Calculated properties

| crystal | space group | functional | Eg^dir (QSGW) [eV] | experiment |
|---|---|---|---|---|
| cubic BAs | F-43m | QSGW | 4.53 | smallest direct gap 4.12 eV (zinc blende, 300 K, spectroscopic ellipsometry) |
| delafossite CoCuO₂ | R3̄m | QSGW | 3.18 | - |